Simulation summary

Formula	Space group	Functional	Mean atomic volume [Å³ per atom]	experiment
Mg$_3$ZnO$_4$	Pmmm	DFT (r2SCAN)	9	-
zinc-blende ZnSe	F$\bar{4}$3m	r²SCAN+rVV10	22	volume 22.76 Å³/atom (diffraction)
LiAl$_5$Sb$_4$Te$_2$	C2	r²SCAN+rVV10	29	-
rock-salt ZrN	Fm-3m	DFT (PBEsol)	12	volume 11.99 Å³/atom (diffraction)
La$_{16}$CoTe$_{15}$	Im$\bar{3}$m	r²SCAN+rVV10	34	-
Mn$_2$Fe$_5$O$_2$N$_6$	R3m	DFT (r2SCAN)	11	-
CaB$_2$C$_2$	I4/mcm	DFT (r2SCAN)	11	-
Cs4WAs2Se2	Ccc2	DFT (r2SCAN)	43	-
K$_2$SnF$_4$	Cc	DFT (r2SCAN)	18	-
Ta$_7$Sb$_2$O	I4/mmm	DFT (r2SCAN)	19	-
LiZnI3	P1	r²SCAN+rVV10	35	-
Ge(SeO$_3$)(TeO$_3$)	P2$_1$3	r²SCAN+rVV10	14	-